crystal & symmetry & case & measured & theory & remark & result \\
\hline
PbTa2 & Cmcm, #63 & - & - & r²SCAN & - & formation enthalpy 0.3 eV/atom \\
ordered Zr0.5Ti0.5O2 & C2, #5 & under biaxial strain of -3% in the (001) plane & - & r²SCAN & - & longest O bond length in the first coordination shell 2.211 angstrom; out-of-plane strain normal to (001) 4.019 % \\
Cu2I5Rb3 & Immm, #71 & - & - & r²SCAN & - & maximum phonon frequency at Γ (simulation cell) 163.2 1/cm \\
Pb4Se2SnTe3 & R3m, #160 & - & - & TM & doubtful & electron band mass 0.14 m0 \\
AgFRaS & P4/nmm, #129 & - & - & HSE06 & - & theoretical min. direct gap 2.250 eV \\
ordered Hf0.5Zr0.5Ni2 & F-43m, #216 & - & - & MACE-MPA-0 (machine-learned potential) & - & mean atomic volume 14 Å³ per atom \\
Br2CdCl4CsIn & C2, #5 & - & - & PET-OMat-S (machine-learned potential) & - & frequency of the lowest Γ-point optical mode (negative values denote imaginary frequencies) 26.39 1/cm \\
As2BaCu4 & Cmmm, #65 & under biaxial strain of -1.2% in the (100) plane & - & HSE06 & doubtful & strain energy 2.559 meV/atom \\
As2Ni2Sr & I4/mmm, #139 & under biaxial strain of +1.5% in the (100) plane & unstrained As2Ni2Sr (ThCr2Si2-type tetragonal, I4/mmm): a = 4.137, c = 10.188 Å (single crystal, 124 K, single-crystal x-ray diffraction) & PBEsol & - & lattice parameter c 10.29 angstrom; calculated density 6.724 g/cc; mean nearest-neighbor separation 2.525 angstrom; minimum distance from Sr to its nearest neighbors 3.255 angstrom; longest Sr bond length in the first coordination shell 4.172 angstrom; out-of-plane strain normal to (100) -0.685 % \\
CdCu2SeSiTe3 & Cm, #8 & -1% axial strain in the [100] direction & - & r²SCAN & without LO-TO splitting & maximum zone-center phonon frequency (no LO-TO splitting) 369 1/cm \\
CdMg2S2Se & R3m, #160 & at p = 4 GPa & - & HSE06 & - & mean atomic volume 23 Å³ per atom \\
CsH4KRb2 & P4/mmm, #123 & - & - & r²SCAN & - & ⟨ε∞⟩ 2.687; isotropically averaged refractive index n(λ → ∞) 1.639; double refraction (ne − no) 0.004 \\
anatase TiO2 & I41/amd & +1.5% uniaxial strain along [100], other dimensions held & - & r²SCAN & - & strain energy 2.781 meV/atom; uniaxial stress (+ tensile, − compressive) 5.081 GPa \\
F3FrK2 & P-3m1, #164 & +2.4% axial strain in the [0001] direction & - & DD-RSH-CAM & doubtful: the differences between the cells may be largely numerical noise or rounding & theoretical min. direct gap 11.00 eV \\
As3Co2Ni3Pd & Amm2, #38 & - & - & SCAN & doubtful: it includes the strain energy of another functional's geometry & enthalpy of mixing ΔH_mix from the P-62m end members CoNiAs and PdNiAs -4.209 meV/atom \\
Ag4GeS6Ti & P1, #1 & - & - & PET-OMAD-S (machine-learned potential) & - & formation enthalpy -0.4 eV/atom \\
InZr2 & P63/mmc, #194 & - & - & MACE-MPA-0 (machine-learned potential) & without LO-TO splitting & maximum zone-center phonon frequency (no LO-TO splitting) 178 1/cm \\
Ag2CaGe2 & Fmmm, #69 & - & - & HSE06 & - & mean density of states in a window of roughly ±0.4 eV centred on EF 0.264 states/eV per atom \\
InN4ScY2 & P4mm, #99 & under biaxial strain of +1% in the (001) plane & - & SCAN0 & - & theoretical min. direct gap 2.477 eV \\
Mg4TaNbN6 & C2 & - & - & PET-OMAD-S (machine-learned potential) & - & mean atomic volume 10 Å³ per atom \\
O3Sr2Zn & Pnma, #62 & under biaxial strain of -1% in the (100) plane & - & PBEsol & - & mean atomic volume 14 Å³ per atom \\
alpha-silicon nitride & P31c, #159 & +4.5% biaxial strain in (11-20), no Poisson relaxation & unstrained Si3N4 (P31c): optical gap = 5.6 eV (powder, diffuse reflectance edge) & HSE06 & - & theoretical energy gap 5.7 eV \\
CuInMgS4Zn & I-4, #82 & applied [001]–[110] shear of +6.75% & - & r²SCAN & doubtful & ⟨ε∞⟩ 6.012; isotropically averaged refractive index n(λ → ∞) 2.452 \\
RbBiSTe & R3m & - & - & LMBJ & - & theoretical min. direct gap 2.032 eV \\